HSE12s predicts that monoclinic TiRh$_{2}$Al$_{5}$ in Cm (at the lattice parameters of TiNi$_{2}$Al$_{5}$) has a density of states within about 0.2 eV of the Fermi level of 0.393 states/eV per atom.

MACE-MPA-0 (machine-learned potential) gives tetragonal Fe$_{2}$InSi in P4/mmm a shear modulus (Hill average) of 50.68 GPa, a Young's modulus (Hill average) of 129.7 GPa, an elastic constant C11 of 156.0 GPa, an elastic constant C12 of 59.63 GPa, an elastic constant C13 of 78.80 GPa and an elastic constant C33 of 138.0 GPa.

M06-SX gives orthorhombic TlVF$_{8}$ in Amm2 (uniaxial strain ε = -1% along [001]) a calculated band gap of 3.80 eV.

HSE06 hybrid DFT gives rhombohedral Ge$_{4}$P$_{5}$N$_{3}$ in R3 (at the lattice parameters of Sn$_{4}$P$_{5}$N$_{3}$) a density of states within about 0.4 eV of the Fermi level of 0.198 states/eV per atom.

DFT-LDA predicts that triclinic C$_{7}$H$_{7}$NO$_{3}$S in P$\bar{1}$ has a calculated band gap of 1.53 eV.

HISS gives Pt7Co in Fm-3m (remark: doubtful; without LO-TO splitting) a highest zone-center phonon of 210 cm⁻¹.

OFR2 gives monoclinic CsCr$_{5}$Se$_{8}$ in C2/m (P = 0.5 GPa) a largest spin moment on one atom of 3.074 μB.

r2SCAN meta-GGA predicts that monoclinic Sc$_{2}$CoSnGe in C2/m has a formation energy of -0.63 eV per atom.

TASK predicts that monoclinic Sr$_{2}$LuSbO$_{6}$ in C2/m has an electron effective mass of 0.47 electron masses.

DFT-LDA gives monoclinic ordered Ba$_{0.5}$Sr$_{0.5}$Ga in P2$_{1}$/m a density of states within about 0.4 eV of the Fermi level of 0.630 states/eV per atom.

HSE06 hybrid DFT gives ψ-Au$_{3}$In$_{2}$ a density of states within about 0.2 eV of the Fermi level of 0.225 states/eV per atom.

DFT (PBEsol) gives cubic tungstia in Pm$\bar{3}$m (P = 20 GPa) a calculated smallest direct gap of 1.756 eV. In experiments on WO3 (P21/c) at ambient pressure, the smallest direct gap is 3.5 eV (direct optical gap, photoelectrochemical).

PET-OMat-S (machine-learned potential) predicts that hexagonal NbCo$_{2}$ in P6$_{3}$/mmc (ε$_{biax}$ = -0.8% in the (0001) plane) has a volume of 12.5 Å³ per atom. Experimentally, unstrained NbCo2 (Fd-3m) has a volume of 12.95 Å³/atom (diffraction).

r2SCAN meta-GGA gives monoclinic Ti$_{4}$CoAl$_{3}$ in Cm a formation energy of -0.24 eV per atom.

DFT (PBEsol) gives rhombohedral CoAu$_{6}$ in R$\bar{3}$m a density of 18.17 g/cm³, a mean distance to the nearest neighbour of 2.756 Å, a lattice constant a of 2.848 Å, a lattice constant c of 48.42 Å and a mean distance from the Au site to its 12 nearest neighbours of 2.857 Å.

PET-OMat-S (machine-learned potential) gives rhombohedral Co$_{4}$NiCu$_{3}$ in R$\bar{3}$m a lowest optical phonon at the zone centre (negative if imaginary) of 105.9 cm⁻¹.

r2SCAN meta-GGA predicts that monoclinic Mg$_{8}$Cu$_{5}$AuGe$_{2}$ in C2/m (P = 4 GPa) has a density of states within about 0.4 eV of the Fermi level of 0.259 states/eV per atom.

r2SCAN meta-GGA predicts that orthorhombic YTiPd$_{6}$ in Pmm2 has a volume of 16.1 Å³ per atom.

revTPSS gives tetragonal Mg$_{2}$Ni in I4/mcm (remark: doubtful: it includes the strain energy of another functional's geometry) a formation energy of -0.10 eV per atom. Measurements on Mg2Ni (P6222) find a formation enthalpy of -39.7 kJ/mol (by calorimetry).

PBEsol+DMFT predicts that monoclinic CrPt$_{5}$ in Pm has a largest lasting moment of a d shell in the paramagnet of 3.327 μB and a largest instantaneous moment of a d shell of 3.611 μB.

PET-OMat-S+D3(BJ) (machine-learned potential) predicts that tetragonal carbon ditelluride in P4$_{2}$/mnm has a volume of 34.4 Å³ per atom.

WC gives defect chalcopyrite manganese selenogallate (uniaxial strain ε = +1% along [001]) a largest spin moment on one atom of 4.190 μB. Experimentally, unstrained MnGa2Se4 (I-4) has an ordered moment of 4.8 μB (for Mn, neutron powder diffraction at 4.2 and 3 K).

DFT (PBEsol) predicts that orthorhombic Pb$_{2}$SnS$_{3}$ in Pmmn (ε$_{biax}$ = -0.5% in the (001) plane) has an energy relative to the unstrained cell of 0.686 meV/atom and a mean in-plane stress, positive in tension of -0.825 GPa.

r2SCAN meta-GGA gives double perovskite LiLa$_{2}$RuO$_{6}$ (ε$_{biax}$ = +2.4% in the (001) plane) a longest distance from La to its first shell of neighbours of 2.717 Å and a strain normal to the (001) plane of -1.728 %.

HISS predicts that beta-MnO2 in P42/mnm (+1.5% biaxial strain in the (001) plane) has a calculated smallest direct gap of 2.358 eV and a largest spin moment on one atom of 2.581 μB. In experiments on unstrained MnO2 (P42/mnm), the band gap is 0.26 eV (powder) and the ordered moment is 2.34 μB (for Mn).

DFT-LDA gives MoB in I41/amd (at 6 GPa) a density of states within about 0.2 eV of the Fermi level of 0.312 states/eV per atom.

r2SCAN meta-GGA gives orthorhombic ordered Sr$_{0.5}$Ca$_{1.5}$IrAgN in Fmmm a volume of 20.0 Å³ per atom.

MGGAC gives HfTiZr4Si4 in P4/m (+2% biaxial strain in the (001) plane) a density of states within about 0.2 eV of the Fermi level of 0.773 states/eV per atom.

DFT (PBEsol) gives cubic HfAuAg$_{4}$ in F$\bar{4}$3m a density of states within about 0.2 eV of the Fermi level of 0.571 states/eV per atom.

LDA+U predicts that cubic americium(IV) oxide in Fm$\bar{3}$m (remark: doubtful) has a lowest optical phonon at the zone centre (negative if imaginary) of 356.7 cm⁻¹.

rev-vdW-DF2 gives monoclinic ScSb$_{3}$Se$_{4}$Te$_{2}$ in Cm (uniaxial strain ε = -2% along [010]) a volume of 28.4 Å³ per atom.

r2SCAN-L predicts that orthorhombic chromium(III) phosphide in Cmcm has a density of states within about 0.2 eV of the Fermi level of 0.926 states/eV per atom and a mean Fermi velocity of 2.420 10⁵ m/s.